According to SCAN, Ta (space group Fm-3m) has a mean atomic volume of 18.1 A^3/atom. Measurements on Ta (P-421m) find a volume of 18.41 Å³/atom (diffraction).
At the GFN1-xTB (tight binding) level, GeSi9 (space group I-4m2) shows a mean atomic volume of 22.2 A^3/atom.
At the GGA-PBEsol level, TiFe2Co2Ni7 (space group P-4m2) shows a mean atomic volume of 10.9 A^3/atom.
At the PET-OMat-S (machine-learned potential) level, ScTl2GaSe4 (space group P2/m) shows a mean atomic volume of 26.3 A^3/atom.
According to vdW-DF2, diamond cubic silicon (space group Fd-3m) has a mean atomic volume of 21.8 A^3/atom. Experiment gives Si (Fd-3m) a volume of 20.02 Å³/atom (300 K, diffraction).
According to LDA, TiSiGe (space group C2/m) (-1.2% biaxial strain in the (001) plane) has a mean atomic volume of 14.2 A^3/atom.
According to MACE-MPA-0 (machine-learned potential), HfZr2NbO8 (space group P-4m2) (+2% uniaxial strain along [100]) has a mean atomic volume of 11.5 A^3/atom.
At the SevenNet-l3i5 (machine-learned potential) level, Y2ScBN4 (space group I4/mmm) shows a mean atomic volume of 12.5 A^3/atom.
At the r²SCAN level, Cs2HfI6 (caesium hafnium iodide) (space group Fm-3m) (+2% (110) biaxial strain) shows a mean atomic volume of 47.0 A^3/atom. As measured, unstrained Cs2HfI6 (Fm-3m) has a volume of 43.46 Å³/atom (diffraction).
According to GGA-PBEsol, wurtzite AlP (space group P63mc) has a mean atomic volume of 20.5 A^3/atom.
According to GGA-PBE, B2AlN3 (space group R3) has a mean atomic volume of 7.5 A^3/atom.
At the PET-MAD-S 1.6 (machine-learned potential) level, In4Al4P4Sb3As (space group R3m) shows a mean atomic volume of 26.6 A^3/atom.
According to GGA-PBEsol, HfTi2WO8 (space group Imm2) has a mean atomic volume of 11.1 A^3/atom.
According to GGA-PBE, Sr2ZrHfO6 (space group P4/mcc) has a mean atomic volume of 14.1 A^3/atom.
According to MACE-MPA-0 (machine-learned potential), CaAl2TiO6 (space group R32) has a mean atomic volume of 9.9 A^3/atom.
According to PET-OMAD-S (machine-learned potential), PtCu4Al2 (space group R3m) (ε_[0001] = +1.6%, uniaxial) has a mean atomic volume of 13.2 A^3/atom.
According to LDA, Cs3AgO (space group P6_3/mmc) has a mean atomic volume of 35.3 A^3/atom.
According to GGA-PBEsol, AlInN2 (space group Cm) (+0.75% (001) biaxial strain) has a mean atomic volume of 12.9 A^3/atom.
At the GGA-PBEsol level, cubic GeTe (space group Fm-3m) shows a mean atomic volume of 25.7 A^3/atom. Experimentally, it has a volume of 26.81 Å³/atom (diffraction).
According to PET-OMAD-S (machine-learned potential), Zn7SSe6 (space group Imm2) (ε_[100] = +2.4%, uniaxial) has a mean atomic volume of 22.1 A^3/atom.
According to rigid-ion Morse (force field), SnO2 (stannic oxide) (space group Pccn) has a mean atomic volume of 18.0 A^3/atom. Experimentally, SnO2 (P42/mnm) has a volume of 11.92 Å³/atom (diffraction).
According to RPBE, SrZn2Sb2 (space group P-3m1) has a mean atomic volume of 29.4 A^3/atom. As measured, SrZn2Sb2 (P-3m1) has a volume of 27.06 Å³/atom (diffraction).
According to CHGNet 0.3.0+D3(BJ) (machine-learned potential), HfZrBr4Cl4 (space group P2) has a mean atomic volume of 28.2 A^3/atom.
At the MACE-MPA-0 (machine-learned potential) level, MgIn3 (space group Pm-3m) shows a mean atomic volume of 25.1 A^3/atom.